Computed values

Within GW (G0W0@HSE06), ordered Si$_{0.5}$Sn$_{0.5}$ (space group P3m1, no. 156) is found to have a theoretical bandgap energy of 0.95 eV. Li$_3$La$_3$Pd$_2$PtSi$_3$ (space group Imm2, no. 44) (using the Li$_3$Sc$_3$Pd$_2$PtSi$_3$ cell parameters) was studied in PBEsol (remark: doubtful: the gap is so narrow that the bands may be inverted), where its electron effective mass m* equals 0.68 m0. Cu$_5$PtNi$_2$ (space group I4/mmm, no. 139) was studied in HSE06, where its near-Fermi-level density of states (DOS, window half-width ≈ 0.2 eV) equals 0.313 states/eV per atom, its Hill-averaged shear modulus G$_H$ equals 59.15 GPa, its E$_{Hill}$ equals 158.6 GPa, its stiffness matrix element C11 equals 215.7 GPa, its stiffness matrix element C12 equals 133.0 GPa and its stiffness matrix element C13 equals 148.9 GPa. CoMn$_2$NbO$_6$ (space group P1, no. 1) was studied in HSE06, where its theoretical bandgap energy equals 2.72 eV. Within vdW-DF-cx, FeCo$_2$Pd (space group P4/mmm, no. 123) (using the FeCo$_2$Ni cell parameters) is found to have a near-Fermi-level density of states (DOS, window half-width ≈ 0.2 eV) of 0.982 states/eV per atom, a Fermi-surface average of v$_F$ of 3.110 10⁵ m/s, a degree of spin polarisation around E$_F$ of -31.75 % and a largest on-site spin moment of 2.526 μ_B. Within r2SCAN, ordered Mg$_{0.25}$Cd$_{0.75}$S$_{0.5}$Se$_{0.5}$ (space group R3m, no. 160) (ε$_{biax}$ = +3% in the (0001) plane) is found to have an energy relative to the unstrained structure of 14.47 meV atom⁻¹ and an average in-plane stress (tensile positive) of 3.703 GPa. CuGeO$_3$ (space group P2$_1$/c, no. 14) was studied in PBEsol+DMFT, where its maximum dynamically screened moment of a d shell in the paramagnetic state equals 0.885 μ_B and its largest unscreened (instantaneous) d-shell local moment equals 0.956 μ_B. Within PBEsol, La5Cd2Sn (space group I4/mcm) (-1.2% biaxial strain in the (001) plane) is found to have a near-Fermi-level density of states (DOS, window half-width ≈ 0.4 eV) of 1.280 states/eV per atom, an energy relative to the unstrained structure of 1.701 meV atom⁻¹ and an average in-plane stress (tensile positive) of -0.836 GPa. Within HSE06, TaAu$_5$ (space group Cmmm, no. 65) is found to have a theoretical bandgap energy of 0.00 eV. Within PBEsol, CoNi$_2$ (space group C2/m, no. 12) (-1% axial strain in the [010] direction) is found to have a first-shell Ni bond distance (max.) of 2.485 Å and an average strain perpendicular to the loading direction of 0.372 %. Within r²SCAN+D3(BJ)+SOC, La$_2$Ir$_3$CuAl$_4$ (space group P$\bar{4}$m2, no. 115) is found to have a near-Fermi-level density of states (DOS, window half-width ≈ 0.2 eV) of 0.678 states/eV per atom. ordered In$_{0.5}$Ga$_{0.5}$P (space group P3m1, no. 156) was studied in PET-OMat-S (machine-learned potential) (remark: without LO-TO splitting), where its highest-frequency Γ mode without LO–TO splitting equals 341 cm^-1. Experiment gives In0.5Ga0.5P (alloy, F-43m) a highest zone-centre phonon of 372 cm⁻¹ (infrared transmission). Within HSEsol+SOC, Hf$_2$Mn (space group I4/mmm, no. 139) is found to have a near-Fermi-level density of states (DOS, window half-width ≈ 0.2 eV) of 0.875 states/eV per atom and a Fermi-surface average of v$_F$ of 3.216 10⁵ m/s. CsNiF3 (space group Pm-3m) was studied in r2SCAN (remark: not the ground state), where its total magnetic moment per atom equals 0.40 μ_B/atom. In experiments on CsNiF3 (phase not stated), the saturation moment per atom is 0.12 μB (4.2 K, not the form ordering near 2.7 K). Co$_2$Rh$_5$Pt (space group I4/mmm, no. 139) was studied in PBEsol, where its total magnetic moment per atom equals 0.73 μ_B/atom. ordered SrCuSi$_{0.5}$Ge$_{1.5}$ (space group Amm2, no. 38) was studied in optB88-vdW, where its near-Fermi-level density of states (DOS, window half-width ≈ 0.2 eV) equals 0.349 states/eV per atom. Within r2SCAN, CGe$_{13}$Si$_2$ (space group P3m1, no. 156) (ε$_{biax}$ = +2% in the (0001) plane) is found to have a volume per atom of 21.8 Å^3/atom. Ag3Cu2NiSn2 (space group R3m) was studied in LDA, where its volume per atom equals 15.5 Å^3/atom. Within r2SCAN, ordered Sn$_{0.5}$Ge$_{0.5}$P (space group I$\bar{4}$2d, no. 122) is found to have a volume per atom of 22.7 Å^3/atom. Within r2SCAN, LaTaO$_4$ (space group I4$_1$/a, no. 88) (at p = 15 GPa) is found to have a change in cell volume of -10.20 %. Within GW (G0W0@r²SCAN), LiSr$_4$TaNb$_2$O$_{12}$ (space group I4/mmm, no. 139) is found to have a theoretical bandgap energy of 4.24 eV. Ba$_3$SSe$_2$ (space group Immm, no. 71) was studied in HSE06, where its first-shell Se bond distance (max.) equals 3.321 Å. C$_{13}$H$_{11}$Br$_2$N$_2$Sb (space group Cm, no. 8) (ε$_{biax}$ = -1% in the (001) plane) was studied in DD-r²SCANH, where its theoretical bandgap energy equals 4.15 eV. Within r²SCAN+D3(BJ), SiH$_3$F (space group P2$_1$/c, no. 14) (sheared by +2.25% between the [001] and [010] axes) (remark: doubtful) is found to have an electron effective mass m* of 0.92 m0.